Computed values

- MnAl2 (P4/mmm): r2SCAN meta-GGA softest optical mode frequency at q = 0 (negative if unstable) 213.2 cm-1
- YSc3O8 (Cm): r2SCAN meta-GGA d_min(Sc–first shell) 2.053 angstrom, longest Sc bond length in the first coordination shell 2.303 angstrom
- rock-salt lead(II) telluride, uniaxial strain ∥ [111]: +3.6%, transverse dimensions constant: DFT (PBEsol) (remark: without LO-TO splitting) top zone-centre optical mode 33 cm-1 [experimental value: unstrained PbTe (Fm-3m): highest zone-centre phonon 31.7 cm⁻¹ (a transverse optical mode, at 300 K)]
- RhPt2 (Immm): r2SCAN+rVV10 cell volume per atom 15 Å³ per atom
- In2GaAlP3Sb (Cm): r2SCAN meta-GGA cell volume per atom 25 Å³ per atom
- cubic aluminum antimonide, P = 3 GPa: DFT (PBEsol) (remark: without LO-TO splitting) top zone-centre optical mode 330 cm-1 [experimental value: AlSb (F-43m) at ambient pressure: highest zone-centre phonon 319 cm⁻¹ (infrared reststrahlen reflectivity)]
- Sr2CdO3 (I4/mmm): DFT-LDA (remark: without LO-TO splitting) top zone-centre optical mode 505 cm-1
- SrCu3SO3 (Pm): r2SCAN meta-GGA cell volume per atom 16 Å³ per atom
- alpha-V2O5 (Pmmn), +2.25% shear strain between [010] and [100]: revM11 calculated minimum direct band gap 9.565 eV [experimental value: unstrained V2O5 (Pmmn): smallest direct gap 2.3 eV (powder, diffuse reflectance)]
- Sr2MnO2Cl2 (I4/mmm): rVV10 (remark: without LO-TO splitting) top zone-centre optical mode 493 cm-1
- Zn2SSe (R3m): HSE06 hybrid DFT calculated minimum direct band gap 2.635 eV
- W3Pt6Co2Cu (Cmmm): DFT (PBEsol) E_f -0.2 eV/atom